PBEsol predicts that rhombohedral ZnCdMg2O4 in R-3m (pressurized to 5 GPa) (remark: without LO-TO splitting) has a maximum zone-center phonon frequency (no LO-TO splitting) of 620 cm^-1. HSE06 gives NiAgIn4 in P4/mmm (at 3 GPa) (remark: without LO-TO splitting) a maximum zone-center phonon frequency (no LO-TO splitting) of 197 cm^-1. PET-MAD-S 1.6 (machine-learned potential) gives Ni4Se3O in I-42m a maximum zone-centre phonon frequency ω_max of the modelled cell of 444.5 cm^-1. GW (G0W0@r2SCAN) gives trigonal Ag2SrS2 in P-3m1 a computed lowest direct bandgap of 1.861 eV. PBEsol gives orthorhombic Cd3SSe2 in Immm an average volume per atom of 21.4 Å³ per atom. PBEsol gives hexagonal NbTi2Si3 in P-6m2 (with the lattice vectors of Ti2NbAl3) a bulk resistivity × MFP, c direction of 40.58 10⁻¹⁶ Ω m². PET-OMat-S+D3(BJ) (machine-learned potential) predicts that chalcopyrite SnZnP2 (+1% biaxial strain parallel to (001)) has an average κL at 300 K of 37.42 W/(m K), a basal-plane (⊥ c) lattice thermal conductivity at T = 300 K of 37.23 W/(m K), a c-axis κ_lat at 300 K of 37.79 W/(m K) and a κl,avg (300 K, no isotope scattering) of 42.92 W/(m K). Experiment gives unstrained SnZnP2 (I-42d) a thermal conductivity of 4.2 W/(m K) (polycrystal, 300 K, flash thermal diffusivity). PBEsol gives orthorhombic GaB3Sb3As in Pmm2 an isotropic shear modulus μ (Hill approximation) of 70.23 GPa, an aggregate Young's modulus Y (VRH) of 168.5 GPa, a Poisson's ratio (Hill) of 0.200, a hardness (Vickers, empirical estimate) of 10.61 GPa and a longitudinal wave velocity of the polycrystalline aggregate of 5.614 km s⁻¹. r2SCAN+rVV10 gives tetragonal Ni2Nb3 in I4/mmm an average volume per atom of 14.7 Å³ per atom. r2SCAN gives tetragonal AuLa2LiO2Se2 in P-4m2 (+1.6% biaxial strain parallel to (001)) a lowest optical phonon frequency at Γ (imaginary shown as negative) of 16.27 cm^-1, a mean electronic dielectric constant ε∞ of 6.866 and a zero-frequency electronic refractive index (directional average) of 2.620. PET-OMat-S (machine-learned potential) predicts that trigonal Zn2CdS2Te in P3m1 has a stiffness matrix element C44 of 19.04 GPa, a Poisson's ratio (Hill) of 0.314, a longitudinal wave velocity of the polycrystalline aggregate of 4.109 km s⁻¹, a polycrystalline shear wave velocity of 2.139 km s⁻¹ and a Debye temperature derived from elastic moduli of 242.8 K. HSE06 gives MgBi2O6 in P42/mnm (+0.5% biaxial strain in the (001) plane) an average volume per atom of 12.6 Å³ per atom. PBEsol gives SrHOI in P63mc a computed VBM–CBM gap of 3.50 eV. HSE06 predicts that MgPd5 in Cmmm (-1.2% biaxial strain in the (001) plane) has a mean density of states in a window of roughly ±0.2 eV centred on EF of 0.573 states/eV per atom, a total energy per atom referenced to zero strain of 1.666 meV/atom and a mean in-plane normal stress in the tension-positive convention of -1.538 GPa. rVV10 predicts that IrGe2 in I4/mcm (remark: doubtful: it includes the strain energy of another functional's geometry) has a relative energy E_rel (reference: Fm-3m structure) of 77.89 meV/atom. PET-OMat-S (machine-learned potential) predicts that tetragonal PTe in I4/mmm (remark: without LO-TO splitting) has a maximum zone-center phonon frequency (no LO-TO splitting) of 391 cm^-1.